Computed values

According to rigid-ion Morse (force field), triclinic CaGe$_{2}$O$_{5}$ (remark: doubtful) has a V/N of 11.8 A^3/atom. In the lab, it shows a volume of 11.35 Å³/atom (diffraction).